DFT results

At the DFT-PBE level, NiFeTi2 in #225 shows a mean atomic volume of 13.3 A^3/atom.

At the DFT (r2SCAN) level, Cd5Ti3B4 in #187 shows a mean atomic volume of 14.3 A^3/atom.

According to r2SCAN+rVV10, MnLuRbSe3 in #63 has a mean atomic volume of 27.6 A^3/atom.

Measurements on HfSiO4 (I41/amd) find a volume of 10.73 Å³/atom (diffraction). At the DFT (r2SCAN) level, hafnon (hafnium orthosilicate) shows a mean atomic volume of 10.8 A^3/atom.

When Cu3NbS4 (P-43m) is measured, the volume is 20.80 Å³/atom (294 K, diffraction). According to DFT-PBE, copper niobium sulfide in #111 has a mean atomic volume of 19.5 A^3/atom.

At the DFT (r2SCAN) level, Zn2SiS4 in #121 shows a mean atomic volume of 20.7 A^3/atom.

At the DFT (r2SCAN) level, Al3Ni3Lu3H2 in #189 shows a mean atomic volume of 14.2 A^3/atom.

At the DFT (r2SCAN) level, NiCo2Si in #216 shows a mean atomic volume of 10.8 A^3/atom.

At the DFT (r2SCAN) level, yttrium hafnate in #63 shows a mean atomic volume of 12.6 A^3/atom.

At the r2SCAN+D4 level, H4POBr in #1 shows a mean atomic volume of 14.6 A^3/atom.

Experimentally, Na4SiO4 (P-1) has a volume of 12.71 Å³/atom (diffraction). At the DFT (r2SCAN) level, tetrasodium orthosilicate in #114 shows a mean atomic volume of 12.2 A^3/atom.

At the r2SCAN+rVV10 level, Tl2AuGaSe4 in I4/mcm shows a mean atomic volume of 26.3 A^3/atom.